DFT results

1. W3MoS7Se (P3m1, #156), -1% uniaxial strain along [1-100]: GFN1-xTB (tight binding) volume 17.2 Å³/atom
2. Ge3Si (R3m, #160), -2.4% biaxial strain in the (11-20) plane: Tersoff (force field) volume 21.1 Å³/atom
3. MnVP2 (P-3m1, #164): GGA-PBE volume 13.1 Å³/atom
4. MnP-type FeP (Pnma, #62): GGA-PBEsol volume 11.0 Å³/atom; vs lab value: volume = 11.80 Å³/atom (diffraction)
5. V2AlC MAX phase (P63/mmc, #194): GGA-PBEsol volume 11.7 Å³/atom
6. Mg2TiGeO6 (R3, #146), -2.4% biaxial strain in the (10-10) plane: rigid-ion Morse (force field) volume 9.9 Å³/atom
7. TaW3C2 (P63/mmc, #194), -0.75% biaxial strain in the (10-10) plane: GGA-PBEsol volume 12.6 Å³/atom
8. CaSn2O5 (Cmcm, #63): SevenNet-l3i5 (machine-learned potential) volume 14.8 Å³/atom
9. CuPt-ordered InGaSb2 (R3m, #160): WC volume 32.2 Å³/atom
10. GaAlB2N4 (P3m1, #156): revPBE+D3(BJ) volume 9.9 Å³/atom
11. CoPt2Ni (Cm), -0.5% uniaxial strain along [100]: EAM (force field) volume 12.7 Å³/atom
12. Sn2Sb2Se5 (Cm, #8), -3% uniaxial strain along [100]: SevenNet-0 (machine-learned potential) volume 29.2 Å³/atom